First-principles data

QSGW run on SrB6 (space group Pm-3m), on the HSE06 structure finished: theoretical direct band gap = 0.97 eV; vs experiment: band gap 1.0 eV (cubic hexaboride (CaB6 type), 20 K, ARPES)
PBE0 run on Tl₂Hg₃Te₄ (space group C2/c), based on the r²SCAN-rVV10 crystal structure finished: theoretical direct band gap = 1.91 eV; vs experiment: optical gap 0.9 eV (at an unstated temperature)
HSE06 run on LiCa₃OsO₆ (space group R3̄c) finished: theoretical direct band gap = 2.73 eV
HISS run on Pb₂V₂O₅(SeO₃)₂ (space group P1̄), structure relaxed at the r²SCAN level finished: theoretical direct band gap = 4.19 eV
PBE+D3 run on WOCl4 (space group I4) (remark: D3 may have made this false) finished: theoretical direct band gap = 2.03 eV
PBE0 run on chalcopyrite AgInSe₂ (space group I4̄2d), based on the r²SCAN-rVV10 crystal structure finished: theoretical direct band gap = 1.52 eV; vs experiment: band gap 1.24 eV (chalcopyrite)
evGW0 run on Rb₂CuVS₄ (space group Fddd), based on the r²SCAN-rVV10 crystal structure finished: theoretical direct band gap = 3.13 eV
r2SCAN+D4 run on CdI2-type FeI₂ finished: theoretical direct band gap = 0.78 eV